Calculated properties

## CdPbGe2P4 (I-4)
HSE06 results
theoretical E_g: 0.0 eV

## Li2SiTe3 (Cc)
HSE06 results
theoretical E_g: 2.3 eV

## monoclinic IrRhPt10 (C2/m, no. 12), +1.5% (001) biaxial strain
HSE06 results
theoretical E_g: 0.0 eV

## trigonal Na2SrSe2 (P-3m1, no. 164)
HSE06 results
theoretical E_g: 3.3 eV

## cubic Cs2CdGeCl6 (Fm-3m, no. 225)
HSE06 results
theoretical E_g: 2.7 eV

## trigonal SnGe (P3m1, no. 156), at 1.5 gigapascals
SCAN results
theoretical E_g: 0.0 eV

## B20 PtAl, uniaxial [111] strain of +2.4%
HSE06 results
theoretical E_g: 0.0 eV
lab value: unstrained PtAl (cubic chiral B20 (FeSi type), P213): band gap = 0 eV (metallic, no gap)

## monoclinic Ba2LuWO6 (C2/m, no. 12)
MS-B86bl results
theoretical E_g: 0.0 eV

## tetragonal TaRu4Al3 (P4/mmm, no. 123)
HISS results
theoretical E_g: 0.0 eV

## monoclinic AgZnInS3 (Cm, no. 8)
HSE06 results
theoretical E_g: 1.6 eV

## rhombohedral Si3GeO8 (R-3, no. 148)
MVS results
theoretical E_g: 4.1 eV

## tetragonal AuGaS2 (P42/m, no. 84), same cell size and shape as AuAlS2
PBEsol results
theoretical E_g: 2.3 eV

## LaCuZn2 (R3m)
HSE06 results
theoretical E_g: 0.0 eV

## cubic BeTe (F-43m, no. 216)
PBEsol results
theoretical E_g: 1.8 eV
lab value: band gap = 2.8 eV (zinc blende, 300 K, indirect, optical reflection)

## trigonal AgC2N3, +6.75% shear, axes [0001] and [11-20]
HSE06 results
theoretical E_g: 4.4 eV

## rhombohedral Y2Sc2AlN5 (R3m, no. 160)
LDA results
remark: doubtful: the gap is so narrow that the bands may be crossed or inverted
theoretical E_g: 0.1 eV

## tetragonal BaLaTi2O5 (P4/mmm, no. 123)
HSE06 results
theoretical E_g: 0.0 eV

## tetragonal NaBaSF (P4/nmm, no. 129)
HSE06 results
theoretical E_g: 4.3 eV

## ScZrTaO6 (P42nm), +2.4% biaxial strain in the (001) plane, other dimensions held
B1WC results
theoretical E_g: 4.6 eV

## cubic InAl3As4 (P-43m, no. 215), uniaxially strained by +1.6% along [001], zero transverse strain
HSE06 results
theoretical E_g: 2.1 eV

## delafossite CuAlO2 (R-3m, no. 166)
HSE06 results
theoretical E_g: 3.5 eV

## monoclinic HfZr5N2 (C2, no. 5)
HSE06 results
theoretical E_g: 0.0 eV

## Mn2AlSi2 (P-3m1)
r2SCAN+SOC results
remark: not the ground state
theoretical E_g: 0.0 eV

## trigonal GeBiTe3 (P-31m, no. 162)
GW (G0W0 from r2SCAN) results
theoretical E_g: 0.9 eV

## tetragonal Ag2GaBS4 (I-4, no. 82)
HSE06 results
theoretical E_g: 2.8 eV

## orthorhombic ZrRhNiCu (Pmmm, no. 47), uniaxial [001] strain of +1.5%
SG4 results
theoretical E_g: 0.0 eV

## orthorhombic Rb3Na2I5 (Immm, no. 71)
mBEEF results
theoretical E_g: 4.4 eV

## tetragonal HfZrCu2 (P4mm, no. 99)
LDA results
theoretical E_g: 0.0 eV

## hexagonal Mg3Pt2ZnGa3 (P-62m, no. 189)
HSE06 results
theoretical E_g: 0.0 eV

## monoclinic W2MoS5Te (Cm, no. 8)
LAK results
theoretical E_g: 1.2 eV

## monoclinic Hg4Se3Te (Cm, no. 8)
BEEF-vdW results
theoretical E_g: 0.0 eV

## tetragonal Sc2AlN3 (I4/mmm, no. 139), at 1.5 gigapascals
optB88-vdW results
theoretical E_g: 0.3 eV